First-principles data

PBEsol+D3(BJ) run on wurtzite InP (P63mc) finished: lowest optical phonon at the zone centre (negative if imaginary) = 47.25 cm⁻¹
DFT-PBEsol run on ZnAgMn6N2 (P4/mmm, tetragonal), +2.4% strain along the [100] axis, no transverse cell relaxation finished: net magnetic moment = 1.11 μB per atom
DFT-PBEsol run on TiHfGe2Si2 (F222, orthorhombic), -3% strain applied along the [100] axis finished: longest distance from Ge to its first shell of neighbours = 2.907 Å, mean transverse strain = 0.590 %
DFT-PBEsol run on InGaN2 (R3m), +1% uniaxial strain along [0001] finished: volume = 13.5 Å³ per atom
DFT-PBE run on Ga2AlSb3 (I-4m2) finished: elastic constant C33 = 73.32 GPa, elastic constant C44 = 36.25 GPa, Poisson's ratio (Hill average) = 0.235, Vickers hardness (empirical estimate) = 4.396 GPa, longitudinal speed of sound in a polycrystal = 4.174 km/s, transverse speed of sound in a polycrystal = 2.455 km/s
DFT-r2SCAN run on Cu2AlGaO4 (P-3m1) finished: volume = 10.4 Å³ per atom
DFT-PBEsol run on rutile SnO2 (P4_2/mnm, tetragonal), +0.75% strain applied along the [100] axis finished: computed band gap = 1.00 eV [measured: unstrained SnO2 (rutile, P42/mnm): band gap = 3.5 eV]
DFT-r2SCAN run on c-BN finished: computed band gap = 4.99 eV [measured: band gap = 6.4 eV (cubic)]
PBE+D4 run on InGaPSb (Pm) finished: formation energy = -0.14 eV per atom
GLLB-SC run on 1:2 ordered perovskite Nb2MgBa3O9, P = 10 GPa finished: mean electron effective mass = 0.87 electron masses
DFT-PBEsol run on ScN (P6_3/mmc, hexagonal), initial structure: P63/mmc finished: density of states within about 0.2 eV of the Fermi level = 0.091 states/eV per atom, energy relative to the rocksalt structure = 253.9 meV/atom
DFT-HSE06 run on tetragonal TiBaO3, P = 4 GPa finished: computed smallest direct gap = 3.487 eV [measured: TiBaO3 (tetragonal, P4mm) at ambient pressure: smallest direct gap = 3.13 eV (single crystal, 298 K, from k^2 extrapolation, optical absorption edge)]
DFT-PBEsol run on TaNb3CN3 (Pmm2, orthorhombic) finished: density of states within about 0.2 eV of the Fermi level = 0.472 states/eV per atom
PET-OMat-S+D3(BJ) (machine-learned potential) run on Pt2SnS3Se3 (P3m1, trigonal), +1.5% strain along the [11-20] axis, no transverse cell relaxation (remark: doubtful: it relaxed to a cell whose proportions differ from the given one's by over 8%) finished: energy relative to the unstrained cell = 2.255 meV/atom, uniaxial stress, positive in tension = 2.365 GPa
PET-MAD-S 1.6 (machine-learned potential) run on Hf2Zr2C3N (R-3m) finished: volume = 12.6 Å³ per atom
DFT-PBEsol run on Co7Ir3 (P3m1, trigonal), +1% (0001) biaxial strain, out-of-plane dimension fixed finished: mean distance to the nearest neighbour = 2.487 Å, shortest distance from Co to its first shell of neighbours = 2.432 Å, longest distance from Co to its first shell of neighbours = 2.626 Å
PBE+U run on TaMn3Li2O8 (C2/m, monoclinic) finished: largest spin moment on one atom = 3.792 μB
DFT-PBEsol run on Y6GaAlC2 (P4/mmm) finished: formation energy = -0.49 eV per atom
DFT-PBEsol run on ordered Cd0.75Hg0.25S (Cm, monoclinic) finished: volume = 24.9 Å³ per atom
PET-OMAD-S (machine-learned potential) run on InGa2SbBi2 (P3m1, trigonal), +0.75% biaxial strain parallel to (0001) finished: volume = 33.0 Å³ per atom
GFN1-xTB (tight binding) run on ordered Si0.5Ge0.5 (P3m1, trigonal), +1.5% strain applied along the [0001] axis finished: energy relative to the unstrained cell = 2.160 meV/atom, uniaxial stress, positive in tension = 1.951 GPa
PET-MAD-S 1.6 (machine-learned potential) run on AlCa3 (Fm-3m, cubic) finished: formation energy = -0.07 eV per atom
SevenNet-l3i5 (machine-learned potential) run on rhombohedral NbKO3 finished: volume = 13.7 Å³ per atom [measured: NbKO3 (P4mm): volume = 12.98 Å³/atom (diffraction)]
WC run on Ta4GeC3 (P-43m, cubic) finished: formation energy = 0.11 eV per atom
MS2 run on CuCoSi2 (Pmn2_1, orthorhombic), -2.25% biaxial strain parallel to (100) finished: computed band gap = 0.00 eV
GLLB-SC run on ordered ZnTe0.25Se0.75 (P-43m, cubic) finished: hole mass (harmonic mean over directions) = 0.246 m_e
DFT-PBEsol run on MnPdCoFe (Pmmm, orthorhombic) finished: density = 9.045 g/cm³, mean distance to the nearest neighbour = 2.535 Å, lattice constant a = 3.065 Å, lattice constant b = 4.038 Å, lattice constant c = 4.096 Å, mean distance from the Mn site to its 12 nearest neighbours = 2.656 Å
SCAN run on ordered Sc0.5In0.5N (Pmm2, orthorhombic) (remark: doubtful) finished: hole mass (harmonic mean over directions) = 0.777 m_e
PBE+D3 run on MgZnAl4O8 (Cm), -1.5% biaxial strain in the (001) plane finished: mean electron effective mass = 0.37 electron masses
DFT-r2SCAN run on CdI2-type MgBr2, +1% (0001) biaxial strain, out-of-plane dimension fixed finished: computed band gap = 4.97 eV [measured: unstrained MgBr2 (P-3m1): band gap = 8.2 eV]
DFT-PBEsol run on MoCo2B4 (Immm) finished: longest distance from B to its first shell of neighbours = 2.045 Å
DFT-PBE run on CaHCl (P4/nmm) finished: volume = 18.1 Å³ per atom [measured: volume = 16.96 Å³/atom (diffraction)]